First-principles data

Calculations on Sc3Ta2N5O2 [I4/mmm] with r2SCAN yield a volume of 13 Å³/atom. Calculations on SrMgIn2Ga2 [P-3m1] with r2SCAN yield a density of 5.458 g/cm³, a mean distance to the nearest neighbour of 2.963 Å, a lattice constant a of 4.822 Å, a lattice constant c of 7.268 Å and a mean distance from the In site to its 7 nearest neighbours of 2.970 Å. With PBEsol, we obtain for Co2Cu3Fe3 [Pm] a mean distance from the Fe site to its 12 nearest neighbours of 2.498 Å. With r2SCAN+D3(BJ), we obtain for C5H10N2O6 [P21] (external pressure of 2 GPa) (remark: without LO-TO splitting) a highest zone-center phonon of 3653 cm-1. Calculations on Li3CrH6 [C2/m] with PBEsol yield a lattice constant a of 8.423 Å, a lattice constant b of 4.847 Å, a lattice constant c of 4.762 Å, a density of 1.628 g/cm³, a mean distance to the nearest neighbour of 1.755 Å and a β of the conventional cell of 124.2 °. Calculations on Co3RuAg6Cu6 [Pm] (+1% strain along the [100] axis, no transverse cell relaxation) with HISS yield a density of states within about 0.4 eV of the Fermi level of 0.256 states/eV per atom, a spin polarisation near the Fermi level of -16.12 % and a largest spin moment on one atom of 2.169 μB. With PET-MAD-S 1.6 (machine-learned potential), we obtain for Zr2PtNiSi4 [Cmc21] (biaxial ε_∥ = +2.25%, (001) plane) a volume of 16 Å³/atom. With PET-OMat-S (machine-learned potential), we obtain for CoNiIn6 [P4/mmm] a volume of 21 Å³/atom. Calculations on SrMoPO2 [P4/mmm] (external pressure of 8 GPa) with revTPSS yield a density of states within about 0.2 eV of the Fermi level of 0.306 states/eV per atom. With rev-vdW-DF2, we obtain for ReSeTe [P-1] a formation energy of -0.2 eV/atom. With HSE06, we obtain for K2Ga2As3 [P21/c] (+1.5% uniaxial strain along [100]) a lattice constant a of 14.06 Å, a lattice constant b of 6.767 Å, a lattice constant c of 15.73 Å, a density of 3.927 g/cm³, a mean distance to the nearest neighbour of 2.706 Å and a shortest distance from K to its first shell of neighbours of 3.183 Å. As measured, K2Ga2As3 (P21/c) has a = 13.782, b = 6.739, c = 15.644 Å (diffraction structure determination, on the paper's own axes). Calculations on V2ZnO [Cmcm] with r2SCAN yield a density of 6.869 g/cm³, a mean distance to the nearest neighbour of 2.139 Å, a lattice constant a of 2.623 Å, a lattice constant b of 16.66 Å, a lattice constant c of 4.057 Å and a mean distance from the V site to its first shell of neighbours of 2.073 Å.